Simulation summary

HSE06 with spin–orbit coupling predicts that mobile holes (h⁺) in GeSeS [P2_1/c, No. 14] has a thermopower S with 1e+18 carriers/cm³ at 600 K of 694 μV K⁻¹, a thermopower S with 1e+19 carriers/cm³ at 600 K of 497 μV K⁻¹, a thermopower S with 1e+20 carriers/cm³ at 600 K of 313 μV K⁻¹ and a thermopower S with 1e+21 carriers/cm³ at 600 K of 162 μV K⁻¹.
r2SCAN meta-GGA predicts that Sr2YMnS5 [Cmc21] (at 600 K) has a phonon frequency at which cumulative κ_lat reaches 50% of the total of 44 cm-1 and a phonon frequency at which cumulative κ_lat reaches 90% of the total of 128 cm-1.
HSE06 with spin–orbit coupling predicts that holes in BiN2F3 [P21/m] has a thermopower S with 1e+18 carriers/cm³ at room temperature of 716 μV K⁻¹, a thermopower S with 1e+19 carriers/cm³ at room temperature of 517 μV K⁻¹, a thermopower S with 1e+20 carriers/cm³ at room temperature of 319 μV K⁻¹ and a thermopower S with 1e+21 carriers/cm³ at room temperature of 118 μV K⁻¹.
r2SCAN meta-GGA predicts that YbMoO4Cl [P-1, No. 2] (remark: without LO-TO splitting) has a top zone-centre optical mode of 963 cm-1.
r2SCAN meta-GGA predicts that BP [R-3m, No. 166] (evaluated at temperature T = 600 K) has a lattice thermal conductivity along the a axis within a single 100 nm grain of 69 W/m·K, a lattice thermal conductivity along the b axis within a single 100 nm grain of 69 W/m·K and a c-axis lattice thermal conductivity of a single 100 nm grain of 52 W/m·K.
r2SCAN meta-GGA gives 6H-CaAlSi (remark: In frozen waves, with the same functional and other k-points, the mode nearest to the one at 30 cm⁻¹ lies at 45, so that frequency is doubtful; In frozen waves, with the same functional and other k-points, the mode nearest to the one at 31 cm⁻¹ lies at 45, so that frequency is doubtful) a dω_max/dP of 6.9 cm-1/GPa, a Grueneisen coefficient of the highest-lying vibrational mode of 0.82, a minimum of −∂ln ω_i/∂ln V over modes with ω_i ≥ 50 cm-1 of 0.82 and an incompressibility of 54 GPa.
r2SCAN meta-GGA predicts that TlCuZrSe3 [Cmcm] (at 300 K) has a κ_L along a of 1.6 W/m·K, a b-axis lattice thermal conductivity of 0.36 W/m·K and a κ_lat (c axis) of 1.2 W/m·K. In the lab, it shows a thermal conductivity of 1.15 W/(m K) (295 K).
r²SCAN with spin–orbit coupling predicts that BaLaAuTe2Se [Cmcm, No. 63] (remark: The undoped crystal's own electrons and holes change the coefficient by 10 μV/K or more up to 10¹⁸ per cm³ at 900 K, and the second set's often at heavier doping and lower temperature too. Those values hang on the gap, and on giving electrons and holes the same relaxation time. r2SCAN usually makes a gap too narrow. HSE06 gives these bands a gap of 1.31 eV) has a σ_a/τ (undoped, 600 K) of 0.00015 ×10¹⁸ per Ω m s, a σ_a/τ (undoped, 900 K) of 0.010 ×10¹⁸ per Ω m s, an undoped electrical conductivity over relaxation time along the b axis at 600 K of 8.4e-05 ×10¹⁸ per Ω m s, an undoped electrical conductivity over relaxation time along the b axis at 900 K of 0.0056 ×10¹⁸ per Ω m s, an intrinsic σ/τ along c at 600 K of 5.4e-05 ×10¹⁸ per Ω m s and an intrinsic σ/τ along c at 900 K of 0.0035 ×10¹⁸ per Ω m s.